Formula  Symmetry  Case  Method  Volume per atom [Å3/atom]  expt.
zincblende zinc(II) sulfide  F-43m, #216  -  PBE  20.2  volume 19.78 Å³/atom (diffraction)
hexagonal vanadium diboride  -  at 10 gigapascals  LDA  7.3  VB2 (P6/mmm) at ambient pressure: volume 7.82 Å³/atom (diffraction)